DFT results

Formula	Space group	System	Theory	Remark	Calculated E$_{gap}$ [eV]	experiment
In$_3$AlAs$_2$Sb$_2$	Pmm2, #25	+1% uniaxial deformation along [010]	r2SCAN0	-	1.40	-
Cs$_2$K$_2$Cd$_4$AsP$_3$	Cm, #8	at a pressure of 1 GPa	DFT-HSE06	-	0.92	-
Hf$_2$Ti$_2$CN	Cmmm, #65	-	DFT-HSE06	-	0.00	-
RuNO$_2$F$_6$	Cmmm, #65	at a pressure of 6 GPa	r2SCANh	-	3.01	-
Cd$_2$MgSe$_2$Te	Immm, #71	same cell size and shape as Pb$_2$MgSe$_2$Te	DFT-r2SCAN	-	0.00	-
CaZn2Se3	P3m1	-	DFT-HSE06	-	2.33	-
cobalt nickel silicide CoNi$_2$Si$_6$	P$\bar{3}$m1, #164	-	DFT (LDA)	-	0.00	-
BaZnSi3	I4mm	-	MS-PBEl	-	0.00	-
ordered Ga$_{0.5}$Al$_{0.5}$N	R$\bar{3}$m, #166	at a pressure of 16 GPa	DFT-HSE06	-	4.29	-
Mo3S4SeTe	Cm	at 4 GPa	revTPSS	-	0.59	-
AgCuHgPbTe4	I-4	-	DFT (LDA)	-	0.00	-
vacancy-ordered double perovskite cesium hexabromozirconate	Fm$\bar{3}$m, #225	same cell size and shape as Rb$_2$ZrBr$_6$	DFT-PBEsol	-	2.66	Cs2ZrBr6 (Fm-3m): optical gap = 3.76 eV (nanostructure, UV-visible absorption onset)
Cd3ZnSeTe3	R3m	-2.25% biaxial strain in the (10-10) plane, other dimensions held	DFT-HSE06	-	1.34	-
alpha-titanium	-	-1% uniaxial deformation along [11$\bar{2}$0]	PBEsol+DMFT	-	0.00	unstrained Ti (P63/mmc): band gap = 0 eV (a metal, no gap)
CaPbO$_2$S	P4mm, #99	same cell size and shape as CaSnO$_2$S	AM05	doubtful: the gap is so narrow that the bands may be crossed or inverted	0.11	-
rubidium sodium zinc sulfide RbNaZnS$_2$	C2/c, #15	shear strain of +1.8% between the [010] and [100] directions	DFT-PBEsol	-	2.31	-
wolframite-type ScTaO4	P2/c	-3% uniaxial strain along [010], other dimensions held	DFT-HSE06	-	5.88	-
alpha′-Ag3In	Pm-3m	+3.38% shear strain between [001] and [110]	DFT-HSE06	-	0.00	-
rubidium gold silicide RbAu$_3$Si	R3m, #160	-	optB88-vdW	doubtful: the gap is so narrow that the bands may be crossed or inverted	0.08	-
Na$_3$InI$_2$Cl$_4$	P$\bar{1}$, #2	under biaxial strain of +1% in the (001) plane	DFT-HSE06	-	3.10	-
VPd	Pmma	-	WC	-	0.00	-
intermetallic VMo	Pm$\bar{3}$m, #221	-	GW (G0W0 from PBE)	-	0.00	-
La$_2$W$_4$SiGe$_3$C$_2$	I4mm, #107	-0.8% uniaxial deformation along [110]	DFT-PBEsol	-	0.00	-
Ca5MgSe6	Cm	-	DFT-r2SCAN	-	3.53	-